Simulation summary

ordered Zn0.2Hg0.8S0.2Se0.2Te0.6 [Cm]
functional: PET-MAD-S 1.6+D3(BJ) (machine-learned potential)
lowest zone-center optical phonon frequency (negative if imaginary): 15.38 cm⁻¹

PtPO2F6 [Cmmm]
functional: rVV10
net spin moment: 0.10 μ_B/atom

SrMgIn2 intermetallic [Fm-3m]
functional: SevenNet-0 (machine-learned potential)
lowest zone-center optical phonon frequency (negative if imaginary): 57.92 cm⁻¹

AlSiSe [R-3m]
functional: r²SCAN+rVV10
density: 3.168 g/cm³
average distance from each atom to its closest neighbor: 2.408 angstrom
cell parameter a: 3.803 angstrom
c: 33.65 angstrom
mean distance between the selenium site and the 3 closest atoms: 2.456 angstrom

ZrPdAuSn intermetallic [F-43m]
functional: HSE06
remark: without LO-TO splitting
top zone-centre optical mode: 148 cm⁻¹

Ca3Ta2O8 [R-3m]
functional: MS-B86bl
formation energy: -2.84 eV/atom

Cr8NiPd intermetallic [Cmmm]
functional: PBEsol
remark: doubtful
mean bond length at the Pd site for 8-fold coordination: 2.506 angstrom

tungsten aluminum carbide (WAlC2) [P3m1]
functional: PBEsol+SOC
density of states N(E) averaged over approximately EF ± 0.2 eV: 0.417 states/eV per atom

ordered Cd0.4Zn0.6S0.2Te0.8 [R3m]
functional: r2SCAN
formation energy: -0.56 eV/atom

Sc2Ru3Ga [Cmmm]
functional: r²SCAN+SOC
cell volume per atom: 15.3 Å^3/atom

Sr2CuO2Br [R-3m]
functional: PET-OMAD-S (machine-learned potential)
C44: 16.92 GPa
VRH Poisson's ratio: 0.333
longitudinal acoustic velocity (polycrystalline average): 4.201 km s⁻¹
polycrystalline transverse sound velocity: 2.104 km s⁻¹
elastic-constant Debye temperature TD: 252.0 K

molybdenum tantalum nitride (MoTaN) [P4/nmm]
functional: r2SCAN
cell volume per atom: 12.7 Å^3/atom
experimental value: volume = 12.34 Å³/atom (diffraction)

ordered GaP0.75Sb0.25 [Amm2]
functional: r2SCAN
cell volume per atom: 22.3 Å^3/atom

lanthanum scandium indium nitride (LaSc2InN4) [P4/mmm]
functional: PET-MAD-S 1.6 (machine-learned potential)
lowest zone-center optical phonon frequency (negative if imaginary): -237.2 cm⁻¹

rubidium gold chloride (Rb2AuCl) [Cmcm]
functional: PBEsol
elastic-constant Debye temperature TD: 129.1 K

Sn3GeO8 [P-4m2], +1% biaxial strain in the (110) plane
functional: PBEsol
remark: without LO-TO splitting
top zone-centre optical mode: 758 cm⁻¹